{"compound": "RbCa2TaO5", "space_group": "Immm", "method": "SevenNet-l3i5 (machine-learned potential)", "Hill shear modulus [GPa]": 56.82, "Young's modulus (Voigt–Reuss–Hill average) [GPa]": 145.3, "Poisson's ratio (Voigt–Reuss–Hill average)": 0.279, "longitudinal wave speed c_L in a polycrystal [km s⁻¹]": 5.957, "transverse acoustic velocity v_T in polycrystalline form [km s⁻¹]": 3.298, "Debye temperature (elastic) [K]": 442.9}
{"compound": "Sr2ZnPbS4", "space_group": "P2/m", "method": "PET-OMAD-S (machine-learned potential)", "Hill shear modulus [GPa]": 25.14, "Young's modulus (Voigt–Reuss–Hill average) [GPa]": 63.75, "Poisson's ratio (Voigt–Reuss–Hill average)": 0.268, "longitudinal wave speed c_L in a polycrystal [km s⁻¹]": 3.985, "transverse acoustic velocity v_T in polycrystalline form [km s⁻¹]": 2.244, "Debye temperature (elastic) [K]": 257.8}
{"compound": "GaPO4", "space_group": "I-4", "method": "PET-OMAD-S (machine-learned potential)", "Hill shear modulus [GPa]": 21.81, "Young's modulus (Voigt–Reuss–Hill average) [GPa]": 50.45, "elastic stiffness coefficient c11 [GPa]": 56.32, "elastic stiffness coefficient c12 [GPa]": -9.20, "elastic stiffness coefficient c13 [GPa]": 20.50, "elastic stiffness coefficient c33 [GPa]": 54.74}
{"compound": "orthorhombic FeS2", "system": "at a pressure of 2 GPa", "method": "PBEsol", "Hill shear modulus [GPa]": 142.3, "Young's modulus (Voigt–Reuss–Hill average) [GPa]": 339.1, "Poisson's ratio (Voigt–Reuss–Hill average)": 0.191, "longitudinal wave speed c_L in a polycrystal [km s⁻¹]": 8.499, "transverse acoustic velocity v_T in polycrystalline form [km s⁻¹]": 5.252, "experiment": "FeS2 (Pa-3) at ambient pressure: Poisson's ratio = 0.16 (295 K, Voigt-Reuss-Hill average of measured elastic constants), longitudinal speed of sound = 7.865 km/s (295 K, Voigt-Reuss-Hill average of measured elastic constants); FeS2 (pyrite, Pa-3) at ambient pressure: shear modulus = 125.7 GPa (298 K, isotropic average), Young's modulus = 286.8 GPa (298 K, average value), transverse speed of sound = 5030 m/s"}
{"compound": "Ag2CdSnTe3Se", "space_group": "Cm", "method": "PET-MAD-S 1.6 (machine-learned potential)", "Hill shear modulus [GPa]": 11.63, "Young's modulus (Voigt–Reuss–Hill average) [GPa]": 31.92, "Poisson's ratio (Voigt–Reuss–Hill average)": 0.373, "longitudinal wave speed c_L in a polycrystal [km s⁻¹]": 3.138, "transverse acoustic velocity v_T in polycrystalline form [km s⁻¹]": 1.413, "Debye temperature (elastic) [K]": 148.9}
{"compound": "ordered In0.5Al0.5Se", "space_group": "R3m", "method": "PET-OMAD-S (machine-learned potential)", "Hill shear modulus [GPa]": 25.44, "Young's modulus (Voigt–Reuss–Hill average) [GPa]": 65.18, "elastic stiffness coefficient c11 [GPa]": 85.43, "elastic stiffness coefficient c12 [GPa]": 34.83, "elastic stiffness coefficient c13 [GPa]": 28.59, "elastic stiffness coefficient c33 [GPa]": 91.31}
{"compound": "BaMg2Au", "space_group": "Cmcm", "method": "MACE-MPA-0 (machine-learned potential)", "Hill shear modulus [GPa]": 17.63, "Young's modulus (Voigt–Reuss–Hill average) [GPa]": 44.19, "Poisson's ratio (Voigt–Reuss–Hill average)": 0.253, "longitudinal wave speed c_L in a polycrystal [km s⁻¹]": 3.122, "transverse acoustic velocity v_T in polycrystalline form [km s⁻¹]": 1.795, "Debye temperature (elastic) [K]": 193.1}
{"compound": "Mg2Hf2GeO8", "space_group": "C2", "method": "PBEsol", "Hill shear modulus [GPa]": 42.76, "Young's modulus (Voigt–Reuss–Hill average) [GPa]": 115.7, "Poisson's ratio (Voigt–Reuss–Hill average)": 0.352, "longitudinal wave speed c_L in a polycrystal [km s⁻¹]": 5.362, "transverse acoustic velocity v_T in polycrystalline form [km s⁻¹]": 2.560}
{"compound": "Ta4CN", "space_group": "P-3m1", "method": "SevenNet-l3i5 (machine-learned potential)", "Hill shear modulus [GPa]": 90.40, "Young's modulus (Voigt–Reuss–Hill average) [GPa]": 243.3, "elastic stiffness coefficient c11 [GPa]": 368.1, "elastic stiffness coefficient c12 [GPa]": 165.1, "elastic stiffness coefficient c13 [GPa]": 221.5, "elastic stiffness coefficient c33 [GPa]": 454.1}
{"compound": "Tl2In3Cl2Br3", "space_group": "Cm", "method": "PBEsol", "Hill shear modulus [GPa]": 6.31, "Young's modulus (Voigt–Reuss–Hill average) [GPa]": 17.24, "maximum phonon frequency at Γ (simulation cell) [cm^-1]": 125.0, "Poisson's ratio (Voigt–Reuss–Hill average)": 0.365, "longitudinal wave speed c_L in a polycrystal [km s⁻¹]": 2.364, "transverse acoustic velocity v_T in polycrystalline form [km s⁻¹]": 1.089}
{"compound": "CrB3", "space_group": "R-3m", "method": "PBEsol", "Hill shear modulus [GPa]": 178.9, "Young's modulus (Voigt–Reuss–Hill average) [GPa]": 438.7, "elastic stiffness coefficient c11 [GPa]": 576.0, "elastic stiffness coefficient c12 [GPa]": 162.2, "elastic stiffness coefficient c13 [GPa]": 193.4, "elastic stiffness coefficient c33 [GPa]": 283.4}
{"compound": "Pb5S2Se3", "space_group": "I4/mmm", "method": "PET-OMAD-S (machine-learned potential)", "Hill shear modulus [GPa]": 22.73, "Young's modulus (Voigt–Reuss–Hill average) [GPa]": 59.13, "elastic stiffness coefficient c11 [GPa]": 79.91, "elastic stiffness coefficient c12 [GPa]": 58.12, "elastic stiffness coefficient c13 [GPa]": 10.06, "elastic stiffness coefficient c33 [GPa]": 128.1}
{"compound": "BaCdBiH", "space_group": "P3m1", "method": "MACE-MPA-0 (machine-learned potential)", "Hill shear modulus [GPa]": 16.63, "Young's modulus (Voigt–Reuss–Hill average) [GPa]": 42.53, "elastic stiffness coefficient c11 [GPa]": 64.52, "elastic stiffness coefficient c12 [GPa]": 24.98, "elastic stiffness coefficient c13 [GPa]": 19.20, "elastic stiffness coefficient c33 [GPa]": 41.20}
{"compound": "NaScTiPbO6", "space_group": "R3", "method": "PBEsol", "Hill shear modulus [GPa]": 61.13, "Young's modulus (Voigt–Reuss–Hill average) [GPa]": 159.5, "elastic stiffness coefficient c11 [GPa]": 249.0, "elastic stiffness coefficient c12 [GPa]": 113.9, "elastic stiffness coefficient c13 [GPa]": 79.50, "elastic stiffness coefficient c33 [GPa]": 196.1}
{"compound": "Fe3Ti2Si", "space_group": "P-3m1", "method": "PET-OMAD-S (machine-learned potential)", "Hill shear modulus [GPa]": 118.6, "Young's modulus (Voigt–Reuss–Hill average) [GPa]": 300.2, "maximum phonon frequency at Γ (simulation cell) [cm^-1]": 322.3, "excess enthalpy over a mechanical mixture of Pm-3m FeSi and Pm-3m FeTi [meV per atom]": -146.1, "Poisson's ratio (Voigt–Reuss–Hill average)": 0.266, "longitudinal wave speed c_L in a polycrystal [km s⁻¹]": 7.302}
{"compound": "AgHfPd2", "space_group": "P4/mmm", "method": "MACE-MPA-0 (machine-learned potential)", "Hill shear modulus [GPa]": 48.92, "Young's modulus (Voigt–Reuss–Hill average) [GPa]": 131.7, "elastic stiffness coefficient c11 [GPa]": 183.6, "elastic stiffness coefficient c12 [GPa]": 146.2, "elastic stiffness coefficient c13 [GPa]": 106.0, "elastic stiffness coefficient c33 [GPa]": 200.9}